First-principles data

| Compound | Symmetry | experiment | Functional | Volume [A^3/atom] |
|---|---|---|---|---|
| Nb₄NaK₃O₁₂ | Im3̄m | - | r2SCAN meta-GGA | 12.6 |
| Fe5Co3 | I4/mmm | - | PET-OMat-S (machine-learned potential) | 11.5 |
| Mg5S3TeSe | Imm2 | - | r2SCAN meta-GGA | 19.9 |
| GaAlV₁₂N₂ | R3̄ | - | r2SCAN meta-GGA | 12.6 |
| Ni₁₀Mg₂As₃P | C2 | - | GGA-PBEsol | 12.8 |
| Ag₇Cu₂ | P3̄1m | - | r2SCAN meta-GGA | 16.1 |
| GaInPd₂Ca | P4/nmm | - | r2SCAN meta-GGA | 20.4 |
| GaAl4InP3Sb3 | Pm | - | r2SCAN meta-GGA | 25.4 |
| MoSi2-type AlAu₂ | I4/mmm | - | r2SCAN+SOC | 16.3 |
| Ag₆La₂Sr | P6/mmm | - | r2SCAN meta-GGA | 25.4 |
| Zn₂Ca₃BaN₂Sb₂ | Pm | - | r2SCAN meta-GGA | 23.7 |
| hcp calcium | - | Ca (Fm-3m): volume 43.63 Å³/atom (299 K, diffraction) | PET-OMAD-S (machine-learned potential) | 40.6 |
| Pd₄Nb₅As₄ | I4/m | volume 15.89 Å³/atom (diffraction) | GGA-PBEsol | 15.8 |
| Sn4SO7 | R3 | - | SevenNet-0 (machine-learned potential) | 12.5 |
| Ag₂CaGe₂ | I4/mmm | volume 20.49 Å³/atom (diffraction) | PET-OMAD-S (machine-learned potential) | 19.8 |
| RhAl3S6 | R-3 | - | GGA-PBEsol | 17.2 |
| cesium hexabromouranate(IV) | Fm3̄m | - | r2SCAN meta-GGA | 39.0 |
| GaBaGe | P6̄m2 | - | MACE-MPA-0 (machine-learned potential) | 28.1 |
| lithium aluminum selenide | Pna2₁ | - | HSE06 hybrid DFT | 23.3 |
| TaHf₄N₄ | I4/m | - | PET-OMat-S (machine-learned potential) | 12.6 |
| Al₂GaTe₃ | C2/m | - | r2SCAN+D3(BJ) | 31.2 |
| Sc3Ru2Co | Cmmm | - | GGA-PBEsol | 15.4 |
| RbCaSb | P4/nmm | - | PET-OMAD-S (machine-learned potential) | 39.6 |
| PtMnGe | P6̄m2 | - | r2SCAN meta-GGA | 15.5 |